Calculated properties

GGA-PBE run on Pb2ZrTiO6 (PZT 50/50) in Pmm2 finished: a = 4.029 Å, b lattice parameter = 7.974 Å, lattice parameter c = 4.464 Å, ρ = 7.520 g/cm^3, mean nearest-neighbor separation = 2.041 Å, d_min(Ti–first shell) = 1.749 Å
PBE+D3(BJ) run on W3MoTe8 in Pm, +3% biaxial strain in the (001) plane finished: a = 6.464 Å, b lattice parameter = 3.593 Å, lattice parameter c = 13.12 Å, ρ = 9.113 g/cm^3, mean nearest-neighbor separation = 2.751 Å, d_min(W–first shell) = 2.706 Å
GGA-PBEsol run on InPS4 in I-4, uniaxial strain ∥ [001]: +3% finished: a = 5.564 Å, lattice parameter c = 9.226 Å, ρ = 3.187 g/cm^3, mean nearest-neighbor separation = 2.129 Å, d_min(P–first shell) = 2.057 Å, maximum first-shell bond length around phosphorus = 2.057 Å; vs observed: unstrained InPS4 (tetragonal, I-4): a = 5.623 Å, density = 3.16 g/cm³
GGA-PBE run on MnP-type iron arsenide finished: a = 5.468 Å, b lattice parameter = 3.275 Å, lattice parameter c = 6.045 Å, ρ = 8.024 g/cm^3, mean nearest-neighbor separation = 2.336 Å, d_min(As–first shell) = 2.336 Å; vs observed: a = 5.443, b = 3.374, c = 6.028 Å (MnP-type orthorhombic, Pnma setting, Guinier X-ray powder diffraction, on the paper's own axes), density = 7.83 g/cm³ (298 K)
GGA-PBEsol run on polar orthorhombic zirconia finished: a = 5.258 Å, b lattice parameter = 5.054 Å, lattice parameter c = 5.073 Å, ρ = 6.070 g/cm^3, mean nearest-neighbor separation = 2.068 Å; vs observed: a = 5.26, b = 5.068, c = 5.077 Å (diffraction, on the paper's own axes); ZrO2 (monoclinic baddeleyite, P21/c): density = 5850 kg/m³, or 5.85 g/cm³ (298 K)
GGA-PBEsol run on ordered LiCl0.75Br0.25 in C2/m, ε_biax = +3% in the (001) plane finished: a = 12.44 Å, b lattice parameter = 3.753 Å, lattice parameter c = 6.229 Å, ρ = 2.491 g/cm^3, mean nearest-neighbor separation = 2.515 Å, d_min(Br–first shell) = 2.611 Å
GGA-PBEsol run on monoclinic lithium metavanadate, uniaxial strain ∥ [001]: +3% finished: a = 10.18 Å, b lattice parameter = 8.180 Å, lattice parameter c = 6.000 Å, ρ = 3.029 g/cm^3, mean nearest-neighbor separation = 1.738 Å, d_min(Li–first shell) = 1.975 Å; vs observed: LiVO3 (C2/c): a = 10.155, b = 8.421, c = 5.881 Å (powder XRD, on the paper's own axes); unstrained LiVO3 (C2/c): density = 3.005 g/cm³ (single crystal, Archimedes)
GGA-PBEsol run on Ba3Sr3Mn2N6 in P-6, ε_biax = +4.5% in the (0001) plane finished: a = 8.269 Å, lattice parameter c = 5.160 Å, ρ = 4.722 g/cm^3, mean nearest-neighbor separation = 2.119 Å, d_min(Mn–first shell) = 1.697 Å, maximum first-shell bond length around manganese = 1.723 Å
GGA-PBE run on AlTaO4 in Cmmm, +1% biaxial strain in the (100) plane finished: a = 6.428 Å, b lattice parameter = 6.655 Å, lattice parameter c = 3.034 Å, ρ = 6.957 g/cm^3, mean nearest-neighbor separation = 1.975 Å, d_min(Al–first shell) = 1.951 Å; vs observed: unstrained AlTaO4 (alumotantite, Pbcn): density = 7.47 g/cm³
GGA-PBE run on paraelectric LiNbO3 in R-3c, -1% biaxial strain in the (0001) plane finished: a = 5.170 Å, lattice parameter c = 13.89 Å, ρ = 4.583 g/cm^3, mean nearest-neighbor separation = 1.961 Å, d_min(Li–first shell) = 1.954 Å, maximum first-shell bond length around lithium = 1.954 Å; vs observed: unstrained LiNbO3 (R-3c): a = 5.138, c = 13.499 Å (diffraction); unstrained LiNbO3 (R3c): density = 4.64 g/cm³ (298 K)
GGA-PBEsol run on LiMgIn2 in F-43m, at a pressure of 6 GPa finished: a = 6.773 Å, ρ = 5.577 g/cm^3, mean nearest-neighbor separation = 2.933 Å, d_min(Mg–first shell) = 2.933 Å, maximum first-shell bond length around magnesium = 2.933 Å, ΔV/V = -11.37 %
PBE+U run on MnP2F12 in I-42d finished: a = 7.442 Å, lattice parameter c = 15.08 Å